First-principles data

[PW91] beta-MoGe2 in I4/mmm, #139: volume per atom = 15.5 Å^3/atom [experiment: MoGe2 (Pnma): volume = 15.65 Å³/atom (diffraction)]
[DFT-r2SCAN] TiZrSr2O6 in Fm-3m, #225, -3% strain applied along the [001] axis: volume per atom = 12.9 Å^3/atom
[SevenNet-l3i5 (machine-learned potential)] MgZnAl4O8 in Cm, -0.75% biaxial strain in the (001) plane: volume per atom = 10.0 Å^3/atom
[DFT-PBE] Mo3Si in Fm-3m, #225: volume per atom = 14.9 Å^3/atom [experiment: Mo3Si (Pm-3n): volume = 14.58 Å³/atom (diffraction)]
[PET-OMat-S+D3(BJ) (machine-learned potential)] GeSiC2 in P3m1, +1% biaxial strain in the (0001) plane: volume per atom = 11.3 Å^3/atom
[PET-MAD-S 1.6+D3(BJ) (machine-learned potential)] Ti3HfO8 in Cmmm, #65: volume per atom = 10.8 Å^3/atom
[GFN1-xTB (tight binding)] MoWS4 in P-6m2, #187, -1% (0001) biaxial strain (remark: doubtful: it relaxed to a cell whose proportions differ from the given one's by over 8%): volume per atom = 17.0 Å^3/atom
[DFT-PBE] ZnCa5O6 in P-6m2, #187, +3% (0001) biaxial strain: volume per atom = 16.6 Å^3/atom
[CHGNet 0.3.0 (machine-learned potential)] Ba3SnTi2O9 in P4/mmm, -1% biaxial strain in the (100) plane: volume per atom = 13.5 Å^3/atom
[DFT-PBE] Ge5HfN8 in Pm, #6: volume per atom = 13.4 Å^3/atom
[DFT-PBE] CaMgTa2N4 in I-4m2, -0.75% biaxial strain in the (001) plane: volume per atom = 11.1 Å^3/atom
[PET-MAD-S 1.6 (machine-learned potential)] Ti5PbBa4O15 in P4/mmm, #123, +2.25% (001) biaxial strain: volume per atom = 13.0 Å^3/atom
[PBE+D3(BJ)] CuSn3O4 in P4mm, #99, -1.6% (100) biaxial strain: volume per atom = 16.5 Å^3/atom
[SevenNet-l3i5 (machine-learned potential)] CdZnO2 in P-4m2: volume per atom = 14.6 Å^3/atom
[DFT-PBE] ReNi4 in I4/m: volume per atom = 11.5 Å^3/atom
[DFT-PBE] TaHfVC3 in P-3m1, #164, ordered P-3m1 structure with 33% unlike-atom pairs: volume per atom = 11.0 Å^3/atom
[DFT-PBE] CsCl-type AlCo, -1% (001) biaxial strain: volume per atom = 11.5 Å^3/atom
[MACE-MPA-0 (machine-learned potential)] PtCo3Rh in R3m, #160, +0.8% (0001) biaxial strain: volume per atom = 13.1 Å^3/atom
[EAM (force field)] Cu5AgPt2 in Cmmm, #65, +0.75% (010) biaxial strain: volume per atom = 12.8 Å^3/atom
[DFT-PBE] TiWO4 in Cmmm, #65, +3% strain applied along the [100] axis: volume per atom = 11.3 Å^3/atom
[PBE+D3(BJ)] WSe3 in P6/mmm: volume per atom = 32.0 Å^3/atom
[r²SCAN+D4] rock-salt AgF in Fm-3m, #225: volume per atom = 14.7 Å^3/atom [experiment: volume = 14.89 Å³/atom (diffraction)]
[DFT-PBEsol] Zn2MgS2Se in P3m1, #156: volume per atom = 21.4 Å^3/atom
[DFT-PBEsol] MgAl2O4 spinel in Fd-3m, -1% biaxial strain in the (001) plane: volume per atom = 9.4 Å^3/atom [experiment: unstrained MgAl2O4 (Fd-3m): volume = 9.45 Å³/atom (diffraction)]
[DFT (LDA)] defect chalcopyrite In2CdTe4: volume per atom = 32.9 Å^3/atom [experiment: volume = 34.10 Å³/atom (diffraction)]
[DFT (LDA)] ZrCl4 in P2/c, #13: volume per atom = 24.6 Å^3/atom [experiment: volume = 27.82 Å³/atom (diffraction)]
[PET-OMAD-S (machine-learned potential)] alpha-quartz SiO2 in P3121, #152: volume per atom = 12.9 Å^3/atom [experiment: volume = 13.03 Å³/atom (diffraction)]
[MACE-MPA-0 (machine-learned potential)] Pt7HfSi8 in Pm, #6: volume per atom = 15.7 Å^3/atom
[MACE-MPA-0 (machine-learned potential)] Pd3Ru3GeSi2 in P-6: volume per atom = 14.2 Å^3/atom
[r²SCAN+rVV10] ReMoS4 in P-6m2, #187: volume per atom = 18.1 Å^3/atom
[PET-OMat-S (machine-learned potential)] SiSn in Pm-3m, #221: volume per atom = 21.5 Å^3/atom
[MACE-MPA-0 (machine-learned potential)] Al3Co3TaTi in Pmm2, #25, pressure: 1.5 GPa: volume per atom = 13.5 Å^3/atom